When V2Bi5O12 in C2/m (no spin) is calculated with PBEsol, the energy relative to the solution obtained from ferromagnetic initial spins is 52.64 meV per V atom.
We ran r²SCAN on rhombohedral NiK₄P₂ in R3̄m (constrained to the K₄PtP₂ lattice) and found that its largest atomic spin magnetic moment is 1.018 Bohr magnetons.
We ran r2SCAN+rVV10 on monoclinic MnCa₂SbO₆ in C2/m (remark: not the ground state) and found that its electron effective mass m* is 1.11 m₀.
When triclinic C₁₇H₁₅NO₄ in P1 (pressure: 4.5 GPa) is calculated with BEEF-vdW, the average volume per atom is 8.3 A^3/atom. Experimentally, C17H15NO4 (P1) at ambient pressure has a volume of 10.02 Å³/atom (293 K, diffraction).
When trigonal NbW₂Se₄Te₂ in P3m1 is calculated with LDA, the theoretical VBM–CBM gap is 0.00 eV.
We ran TPSS on Sr2BiSbO4BrCl in Pm (at 2 GPa) and found that its electron effective mass m* is 0.83 m₀.
We ran MN12-L on orthorhombic W₂TaBC in Pmc2₁ and found that its density of states within about 0.2 eV of the Fermi energy is 0.452 states/eV per atom.
We ran rev-vdW-DF2 on monoclinic WSSe in Cm and found that its formation energy per atom is -0.76 eV per atom.
When ZrSiO4 in Pmmm (on the lattice of GeSiO4) is calculated with PBEsol, the frequency of the lowest Γ-point optical mode (negative values denote imaginary frequencies) is -363.9 cm-1, the average electronic part of the relative permittivity is 4.562 and the long-wavelength index of refraction (isotropic average) is 2.136. Measurements on unstrained ZrSiO4 (phase not stated) find an electronic permittivity of 3.8 (from refractive index squared). Measurements on unstrained ZrSiO4 (zircon) find a refractive index of 1.923 (at 589 nm, birefringent).
We ran mBEEF on trigonal Hf₆NO in P3̄ and found that its density of states within about 0.4 eV of the Fermi energy is 0.521 states/eV per atom.
We ran HSE06+D3 on W2MoSe6 in P-6m2 (at 2 GPa) and found that its theoretical VBM–CBM gap is 1.38 eV.
We ran rVV10 on C6H8O5 in P2/c (at 2 GPa) and found that its average volume per atom is 7.7 A^3/atom. When C6H8O5 (P2/c) at ambient pressure is measured, the volume is 8.54 Å³/atom (203 K, diffraction).
We ran PBEsol on Fe6Si in R-3m (at 7.5 GPa) and found that its density of states within about 0.2 eV of the Fermi energy is 0.869 states/eV per atom, its spin polarisation in the vicinity of the Fermi level is 45.96 %, its largest atomic spin magnetic moment is 2.226 Bohr magnetons, its MAE (positive for easy axis) is 0.035 meV/atom, its magnetocrystalline anisotropy energy per unit volume (positive values favor an easy axis) is 0.538 MJ/m³ and its atomic orbital magnetic moment (most magnetic element) is 0.035 Bohr magnetons.
We ran GFN1-xTB (tight binding) on rhombohedral gallium(III) phosphide in R3̄m (+4.5% [112̄0]/[11̄00] shear strain) and found that its energy difference ΔE with respect to the unstrained lattice is 4.543 meV/atom and its stress in shear is 1.397 GPa.
When tetragonal GaNiSe₂ in P4̄m2 is calculated with r²SCAN, the average volume per atom is 20.8 A^3/atom.
When hexagonal In₂PtIrMg₄ in P6̄m2 is calculated with r²SCAN, the formation energy per atom is -0.49 eV per atom.
When hexagonal Na₂SeS in P6₃mc is calculated with vdW-DF2 (remark: doubtful), the directionally averaged hole effective mass (harmonic mean) is 0.769 m₀.
We ran B3LYP on Rb3KNa2Li2Te4 in Fmm2 and found that its theoretical VBM–CBM gap is 3.38 eV.
When orthorhombic GaAlMn₂Ge₂ in Imma (FM state) is calculated with PBEsol, the density of states within about 0.4 eV of the Fermi energy is 0.545 states/eV per atom, the spin polarisation in the vicinity of the Fermi level is -42.15 % and the largest atomic spin magnetic moment is 1.703 Bohr magnetons.
We ran HSE06 on RuCoCu2Al6 in P3m1 and found that its frequency of the lowest Γ-point optical mode (negative values denote imaginary frequencies) is 99.82 cm-1.
We ran rVV10 on CH6F6N3As in R-3m (at 1.5 GPa) and found that its average volume per atom is 9.0 A^3/atom.
We ran HSE06 on tetragonal Pb₃SnK₄Br₁₂ in I4/m and found that its theoretical VBM–CBM gap is 2.24 eV.
When rhombohedral GaCdAsSe in R3m is calculated with GW (G0W0@r2SCAN), the theoretical E_g^dir is 1.130 eV.
We ran r2SCAN+D3(BJ) on orthorhombic Ba₃GeAlSn₂ in Imm2 (-4.5% [100] uniaxial strain) and found that its average volume per atom is 33.5 A^3/atom.